Q: What does HSE06 give for a neutral Al-on-P antisite (next to 2 Al and 2 Ga) in Ga4AlP4As in I-4m2 (50-atom cell)?
A: The calculated largest Eg near the Fermi energy is 0.710 eV, the calculated occupied-unoccupied gap is 0.506 eV, the net μ_spin per cell is 2 μB and the maximum local spin moment is 0.292 μB.

Q: What does B1WC give for neutral antisite Sb on the Bi sublattice (Sb_Bi) in K2Ca2SbBi in P4mm (24 atoms/cell)?
A: The calculated largest Eg near the Fermi energy is 1.948 eV and the calculated occupied-unoccupied gap is 1.948 eV.

Task: estimate the r2SCANh result for F at the O position (F_O) (next to 1 Ru) in 6H-perovskite Ba3CaRu2O9 (sublattice concentration 1/18) (remark: not the ground state; doubtful).
Answer: calculated largest Eg near the Fermi energy 0.326 eV

Q: What does HSE12 give for Fe at the Ni position (Fe_Ni) (site 2 of 2) in kagome-staircase nickel orthovanadate (sublattice concentration 1/6) (remark: doubtful)?
A: The calculated largest Eg near the Fermi energy is 2.778 eV.
When undoped Ni3V2O8 (Kagome staircase, Cmce) is measured, the band gap is 2.29 eV (single crystal, 300 K, optical absorption).

Q: What does DD-r2SCANH give for FrOsF6 in R-3?
A: The calculated largest Eg near the Fermi energy is 7.155 eV, the calculated occupied-unoccupied gap is 7.155 eV and the maximum local spin moment is 1.845 μB.

Task: estimate the HSE12s result for ordered HfS0.25Se1.75 in P3m1.
Answer: calculated largest Eg near the Fermi energy 1.123 eV and calculated occupied-unoccupied gap 1.123 eV

Task: estimate the HSE06 result for YScIn2N4 in C2/m.
Answer: calculated largest Eg near the Fermi energy 2.158 eV and calculated occupied-unoccupied gap 2.158 eV

Task: estimate the HSE06 result for Si at the P position (Si_P) (site 3 of 3) in B5P3AsSb in R3m (sublattice concentration 1/12).
Answer: calculated largest Eg near the Fermi energy 0.967 eV and calculated occupied-unoccupied gap 0.000 eV

Q: What does r2SCAN+rVV10 give for Na substituting for Cu in Cu2ZnSnS4 in I-42m (1 in 8)?
A: The calculated largest Eg near the Fermi energy is 0.403 eV and the calculated occupied-unoccupied gap is 0.403 eV.

Task: estimate the HSE06 result for cadmium sulfide in Pmmn.
Answer: calculated largest Eg near the Fermi energy 2.202 eV and calculated occupied-unoccupied gap 2.202 eV
In experiments on CdS (hexagonal), the band gap is 2.5 eV (direct, bulk).

Q: What does HSE06 give for neutral antisite Ag on the K sublattice (Ag_K) in KAgC2 in P4/mmm (32 atoms/cell)?
A: The calculated largest Eg near the Fermi energy is 2.717 eV and the calculated occupied-unoccupied gap is 2.717 eV.

Task: estimate the HSE06 result for P at the Se position (P_Se) in AuGaSe2 in P4_2/m (sublattice concentration 1/16).
Answer: calculated largest Eg near the Fermi energy 1.581 eV, calculated occupied-unoccupied gap 1.581 eV, net μ_spin per cell 1 μB and maximum local spin moment 0.384 μB

Q: What does HSE06 give for scandium fluoride in R-3c?
A: The calculated largest Eg near the Fermi energy is 8.892 eV and the calculated occupied-unoccupied gap is 8.892 eV.

Task: estimate the BEEF-vdW result for Se at the Bi position (Se_Bi) (14-fold site) in Sr8Bi4OF2 in I4/mmm (sublattice concentration 1/8).
Answer: calculated largest Eg near the Fermi energy 0.894 eV and calculated occupied-unoccupied gap 0.000 eV

Q: What does DD-r2SCANH give for Hg at the Mg position (Hg_Mg) in ordered Mg0.25Cd0.25Zn0.5Se in Pmm2 (sublattice concentration 1/4)?
A: The calculated largest Eg near the Fermi energy is 2.522 eV and the calculated occupied-unoccupied gap is 2.522 eV.

Task: estimate the HSE06 result for Hf2TiGeO8 in P2/m.
Answer: calculated largest Eg near the Fermi energy 3.782 eV and calculated occupied-unoccupied gap 3.782 eV